Calculated properties

CdO in Pm-3m, (100) surface by DFT-r2SCAN (remark: perhaps lowered by a distortion) -> specific surface energy 0.78 J/m2; vs experiment: CdO (Fm-3m): mean surface energy 0.5 J/m² (rough surface enthalpy from heat of dissolution of powder, heat of solution calorimetry)
monoclinic zinc tungstate by Boltzmann equation in r2SCAN -> relative coherence contribution to the lattice thermal conductivity at 300 K (BTE, r2SCAN) 8.38 %, κL,max/κL,min at 300 K (r2SCAN, BTE) 2.49, lattice thermal conductivity along the least conductive direction at 300 K (BTE, r2SCAN) 2.59 W/mK, mean relative phonon linewidth at 300 K (BTE, r2SCAN) 2.50 %, average κL at 300 K (BTE, r2SCAN) 4.39 W/mK; vs experiment: thermal conductivity 3.17 W/(m K) (along b, 300 K, steady-state longitudinal heat flow)
hematite (iron(III) oxide), (0001) surface by r2SCAN+U -> specific surface energy 1.40 J/m2; vs experiment: Fe2O3 (R-3c): mean surface energy 1.357 J/m²
BaGaAlO₄ in C2, monoclinic by Boltzmann equation in r2SCAN -> mean relative phonon linewidth at 300 K (BTE, r2SCAN) 9.17 %
Sc3Mg2Zr in P4/mmm by r2SCAN with the coupling to phonons -> Sommerfeld coefficient γ (r2SCAN, SOC-corrected where applicable) 15.91 mJ/(mol K²)
ZnIn₅O₈ in F-43m, cubic by DFT-r2SCAN -> line resistivity at 8 nm linewidth and 300 K (square cross-section, r2SCAN with any spin-orbit coupling correction) 65.9 uOhm cm, Drude momentum relaxation time of electrons at 300 K in r2SCAN, with any spin-orbit coupling correction included 20.4 fs, phonon-limited resistivity at 77 K from the Ziman formula (r2SCAN, including any spin-orbit correction) 1.07 uOhm cm, plasma frequency ωp (r²SCAN, with any spin-orbit correction) 3.05 eV, phonon-limited TCR at 300 K 0.489 % per K, resistivity anisotropy ρ_max/ρ_min (r2SCAN, with any spin-orbit correction) 1.00
MoTe₂O₇ in P2₁/c, monoclinic by r2SCAN+rVV10 -> ρ 5.36 g/cm³, ΔE vs. competing phases -5 meV atom⁻¹, cohesive energy per atom 4.61 eV atom⁻¹
Cs₃Cd₇ in Cmmm, orthorhombic by DFT-r2SCAN -> line resistivity at 8 nm linewidth and 300 K (square cross-section, r2SCAN with any spin-orbit coupling correction) 185.6 uOhm cm, Drude momentum relaxation time of electrons at 300 K in r2SCAN, with any spin-orbit coupling correction included 3.8 fs, phonon-limited resistivity at 77 K from the Ziman formula (r2SCAN, including any spin-orbit correction) 46.75 uOhm cm, plasma frequency ωp (r²SCAN, with any spin-orbit correction) 2.58 eV, d ln ρe-ph/dT at T = 300 K (r2SCAN, SOC-corrected where applicable) 0.336 % per K, electrical resistivity anisotropy ratio (max/min) 1.63
Cu2TeSe3 in Cc, temperature: 300 by DFT-PBEsol -> κ_lat,c (300 K, BTE, PBEsol) 0.68 W/mK
1T-hafnium disulphide by DFT-HSE06 -> calculated smallest direct gap 2.82 eV, calculated electronic band gap Eg with SOC included 1.84 eV; vs experiment: band gap 2.0 eV (1T layered)
CaPtIn₂ in Cmcm, orthorhombic by the Boltzmann equation for a metal (on r2SCAN's electron-phonon coupling, with PBEsol's spin-orbit correction) -> conduction-electron mean free path at 300 K calculated with r2SCAN plus any correction for spin-orbit interaction 10.5 nm, phonon-limited electrical resistivity at 300 K (r2SCAN, including any spin-orbit correction) 17.18 uOhm cm, line resistivity at 8 nm linewidth and 300 K (square cross-section, r2SCAN with any spin-orbit coupling correction) 28.8 uOhm cm, τ_Drude(300 K) 13.7 fs, resistivity anisotropy ρ_max/ρ_min (r2SCAN, with any spin-orbit correction) 2.06, electrical resistivity due to phonon scattering at 300 K in the direction of highest conductivity (r²SCAN plus any spin-orbit coupling correction) 13.43 uOhm cm
wurtzite-derived magnesium germanium nitride, element: Mg by an NMR calculation (GIPAW in PBEsol, calibrated on measured shifts) -> mean shift of ²⁵Mg 67.7 ppm